ordered AlTe0.25Se0.375S0.375 (P3m1)
functional: r2SCAN+rVV10
remark: doubtful: it includes the strain energy of another functional's geometry
ΔE_f: -0.8 eV atom⁻¹

SrSi2 (strontium disilicide) (P4332)
functional: PBEsol
V/N: 23 Å³ per atom
experimental value: volume 23.04 Å³/atom (diffraction)